Within rev-vdW-DF2, inverse Heusler Fe<sub>2</sub>CoGa is found to have an energy of formation of -0.14 eV per atom.
monoclinic Mg<sub>7</sub>Si<sub>4</sub>O<sub>14</sub>(OH)<sub>2</sub> [C2, monoclinic] was studied in DFT (LDA), where its computed band gap equals 4.68 eV.
Within RPBE, spinel mercury chromium selenide is found to have a longitudinal speed of sound of 3.77 km/s, a transverse speed of sound of 1.95 km/s and a Debye temperature of 225 K. In the lab, it shows a Debye temperature of 540 K (spinel, high temperature range).
rock-salt magnesium monosulfide was studied in r2SCANh, where its lattice constant a equals 5.198 Å. Experiment gives it a = 5.2 Å (298 K, X-ray powder diffraction).
tetragonal intermetallic YAu<sub>2</sub> [I4/mmm, tetragonal] was studied in HSE06+D3, where its energy of formation equals -0.91 eV per atom. In experiments on it, the formation enthalpy is -253.8 kJ/mol (high-temperature direct synthesis calorimetry).
Within DFT-r2SCAN, orthorhombic barium yttrium zinc oxide BaY<sub>2</sub>ZnO<sub>5</sub> [Pnma, orthorhombic] (remark: of the electrons alone, at long wavelengths) is found to have a refractive index of 2.04 and a birefringence of 0.0205.
Within optB88-vdW, NbFeSb [F-43m] is found to have an energy of formation of -0.33 eV per atom.
Within r2SCAN0, chalcopyrite CdGeAs2 [I-42d] is found to have a Debye temperature of 285 K. Experimentally, it has a Debye temperature of 253 K (single crystal).
Within r2SCANh, FeB-type HfSi [Pnma] is found to have a volume of 16.9 Å³ per atom. Experimentally, it has a volume of 16.97 Å³/atom (diffraction).
Within PET-OMATPES (a learned potential that was trained on r2SCAN), at its own relaxed structure and not DFT's, C40 niobium disilicide [P6<sub>2</sub>22, hexagonal] is found to have a volume of 14.6 Å³ per atom. In experiments on it, the volume is 14.60 Å³/atom (diffraction).
Within PBE0, chalcopyrite manganese germanium phosphide is found to have a spin moment of Mn of 4.21 μB.
orthorhombic Fe<sub>7</sub>C<sub>3</sub> [Pnma, orthorhombic] was studied in MS2, where its energy of formation equals 0.18 eV per atom.
Within revPBE+D3, Heusler Pd2ZrAl [Fm-3m] is found to have an energy of formation of -0.81 eV per atom.
Tl4Ta2S11 [P-1] was studied in r2SCAN+rVV10, where its energy of formation equals -0.67 eV per atom.
monoclinic Tl<sub>2</sub>TeI<sub>6</sub> [P2<sub>1</sub>/c, monoclinic] (on the r2SCAN+rVV10 structure) was studied in DD-r2SCANH with spin-orbit coupling, where its computed band gap equals 2.11 eV. Experimentally, it has an optical gap of 1.47 eV (optical).
MgCr2O4 [Cmcm] was studied in rVV10, where its spin moment of Cr equals 2.25 μB. Measurements on MgCr2O4 (I41/amd) find an ordered moment of 2.08 μB (for Cr, neutron diffraction).
Within revPBE+D3, marcasite-type ruthenium diarsenide is found to have an energy of formation of -0.45 eV per atom.
orthorhombic chromium(III) oxide chloride [Pmmn, orthorhombic] (on the r2SCAN+U+rVV10 structure) was studied in LAK, where its computed band gap equals 1.96 eV. In experiments on it, the band gap is 3.2 eV.
Within PBE0, zircon lutetium vanadate is found to have a highest phonon at Γ with LO-TO splitting of 996 cm⁻¹.
Within r2SCANh, C15 TaCo2 [Fd-3m] is found to have a lattice constant a of 6.774 Å. In the lab, it shows a = 6.729 Å (β, f.c.c.).
WAl4 [Cm] was studied in MS2, where its lattice constant a equals 5.234 Å, its lattice constant b equals 17.684 Å, its lattice constant c equals 5.203 Å and its cell angle β equals 100.09 degrees.
cubic Mn<sub>3</sub>Al<sub>2</sub>Si<sub>3</sub>O<sub>12</sub> [Ia-3d, cubic] was studied in r2SCAN+D3 (remark: D3 may have made this false; in its own antiferromagnetic order), where its net moment equals 0.00 μB per atom.
Heusler Ru<sub>2</sub>MnGe was studied in r2SCAN+rVV10, where its energy of formation equals -0.37 eV per atom.
Within DFT-PBE, α-bismuth orthoniobate is found to have an electronic permittivity of 5.90.